DFT results

| Crystal | Functional | Incompressibility [GPa] | expt. |
|---|---|---|---|
| khatyrkite (CuAl₂) | PET-MAD, Reuss's bound at 300 K, on a structure that the potential relaxed and DFT didn't | 106 | bulk modulus = 113.4 GPa (4.2 K, ultrasonic pulse-echo) |
| Ti₂AlC MAX phase | r2SCAN+D4 | 149 | bulk modulus = 144 GPa (MAX phase) |